Calculated properties

With DFT-r2SCAN, we obtain for ReSSe (P-6m2) a density of states within about 0.2 eV of the Fermi level of 0.828 states/eV per atom.

Calculations on Mo4S3Se5 (P3m1) with PBE+D3(BJ) yield a formation energy of -0.8 eV per atom.

Calculations on CoCuAl (Imma) (at 12 GPa) with EAM (force field) yield a volume of 13 Å³ per atom.

Calculations on AlGa2N2Sb (Imm2) with DFT-PBEsol yield a calculated band gap of 0.0 eV.

Calculations on MoS2Se2Sn (P3m1) (biaxially strained by +1.6% in the (0001) plane) with PBE+D3(BJ) yield a volume of 21 Å³ per atom.

Calculations on CdP4Zn (F222) with DFT-PBE yield a volume of 21 Å³ per atom.

Calculations on O4SiSn (Ima2) with DFT-r2SCAN (remark: doubtful: it includes the strain energy of another functional's geometry) yield a formation energy of -2.2 eV per atom.

Calculations on Cd2SeTe2Zn (Imm2) (biaxially strained by +1% in the (100) plane) with DFT-PBEsol yield a volume of 30 Å³ per atom.

Calculations on Ba2Mn3As2O2 (I4/mmm) with DFT-PBEsol (remark: not the ground state) yield a formation energy of -1.3 eV per atom.

With DFT-PBEsol, we obtain for Mo6Co7 (R-3m) (-0.8% biaxial strain in the (0001) plane) a volume of 12 Å³ per atom. Experiment gives unstrained Mo6Co7 (R-3m) a volume of 12.90 Å³/atom (diffraction).

Calculations on NiCl2 (C2/m) with rSCAN (remark: not the ground state) yield a net magnetic moment of 0.0 μB per atom.

Calculations on As4BaCaMg4 (P2/m) with DFT-PBE yield a calculated smallest direct gap of 1.142 eV.

With DFT-r2SCAN, we obtain for TiRuIrAl (P4mm) (-1% uniaxial strain along [110]) a lowest optical phonon at the zone centre (negative if imaginary) of 141.6 cm⁻¹.

With PBE+D3(BJ), we obtain for SbScSe2Te (R3m) a bulk modulus of 41 GPa.

With DFT-PBEsol, we obtain for AsNb2P (Imm2) (remark: doubtful) a density of states within about 0.2 eV of the Fermi level of 0.185 states/eV per atom.

Calculations on SiTi (Cmmm) with DFT-PBEsol yield a volume of 14 Å³ per atom.

Calculations on NbP (I4_1md) (biaxially strained by +1.5% in the (100) plane) with DFT-PBEsol (remark: without LO-TO splitting) yield a highest zone-center phonon frequency of 384 cm⁻¹. Experimentally, unstrained NbP (non-centrosymmetric body-centred tetragonal (NbAs type), I41md) has a highest zone-centre phonon of 389.2 cm⁻¹ (single crystal, 300 K, polarized micro-Raman).

With DFT-r2SCAN, we obtain for AgCu2Ge (Pm) (-4.5% uniaxial strain along [010], other dimensions held) a mean distance to the nearest neighbour of 2.521 Å, a shortest distance from Ge to its first shell of neighbours of 2.470 Å and a longest distance from Ge to its first shell of neighbours of 3.110 Å.

With DFT-r2SCAN, we obtain for Y2HfTiO7 (C2/m) (C2/m order with 100% unlike pairs) (remark: doubtful: it includes the strain energy of another functional's geometry) an energy relative to the Cm order of 0.122 meV/atom.

With SevenNet-l3i5 (machine-learned potential), we obtain for tetragonal Ge2Mo a volume of 15 Å³ per atom. Measurements on Ge2Mo (Pnma) find a volume of 15.65 Å³/atom (diffraction).

Calculations on CaB2PtO6 (R-3) (+0.5% biaxial strain in the (10-10) plane) with SevenNet-l3i5 (machine-learned potential) yield a volume of 11 Å³ per atom.

With DFT-PBE, we obtain for AlB2-type B2Y (biaxially strained by +1.6% in the (0001) plane) a lattice constant a of 3.345 Å, a lattice constant c of 3.826 Å, a density of 4.951 g/cm³, a mean distance to the nearest neighbour of 2.194 Å, a shortest distance from Y to its first shell of neighbours of 2.718 Å and a longest distance from Y to its first shell of neighbours of 2.718 Å. Experiment gives unstrained B2Y (AlB2 type, P6/mmm) a = 3.3 Å and a density of 5.07 g/cm³ (X-ray density).

With DFT-HSE06, we obtain for SSe3Zr2 (P-3m1) (lattice parameters set to Mo2SSe3 values) a calculated band gap of 0.0 eV.

With MACE-MPA-0 (machine-learned potential), we obtain for CdO2Zn (P3m1) a volume of 15 Å³ per atom.

Calculations on As6GaIn6Sb (R3m) (at 1 gigapascals) with DFT-PBEsol yield a calculated band gap of 0.0 eV.

With EAM (force field), we obtain for FeNi6Pt (Pmm2) (remark: without LO-TO splitting) a highest zone-center phonon frequency of 307 cm⁻¹.

Calculations on Cs2PtC2 (P-3m1) (+1.5% uniaxial strain along [0001]) with SCAN yield a volume of 29 Å³ per atom. As measured, unstrained Cs2PtC2 (P-3m1) has a volume of 28.71 Å³/atom (diffraction).

With HSEsol, we obtain for AlAs5Ga4 (I-4m2) (lattice parameters set to Ga4AlP5 values) a calculated smallest direct gap of 1.839 eV. In experiments on Al0.2Ga0.8As (alloy, F-43m), the band gap is 1.76 eV (film, low temperature, -400 mV bias, photocurrent onset).

With PET-OMat-S (machine-learned potential), we obtain for B3 MgSe a longitudinal speed of sound in a polycrystal of 4.556 km/s, a transverse speed of sound in a polycrystal of 2.208 km/s and an elastic Debye temperature of 246.3 K.

With DFT-PBE, we obtain for NaLaO2 (I41/amd) a density of 4.812 g/cm³, a mean distance to the nearest neighbour of 2.443 Å, a lattice constant a of 4.817 Å, a lattice constant c of 11.53 Å and a mean distance from the La site to its 6 nearest neighbours of 2.453 Å. In the lab, it shows a = 4.8, c = 11.29 Å (α-LiFeO2 type).

With DFT-HSE06, we obtain for Be3O4Zn (Amm2) a calculated band gap of 5.5 eV.

With DFT (LDA), we obtain for PdPtSi (P-62m) (lattice parameters set to PdNiSi values) a density of states within about 0.2 eV of the Fermi level of 0.149 states/eV per atom.